Fe3RhN (Pm-3m): calculated and measured properties

Net moment
- calculated, PBEsol: 1.592 μB/atom
- calculated, RPBE: 1.859 μB/atom
- calculated, WC: 1.384 μB/atom
- calculated, r2SCAN: 1.918 μB/atom
- calculated, PBE: 1.431 μB/atom
- calculated, HSE03: 2 μB/atom
- calculated, HSEsol: 1.966 μB/atom
- calculated, LDA: 1.239 μB/atom
- measured: 1.66 μB/atom (from the saturation magnetisation)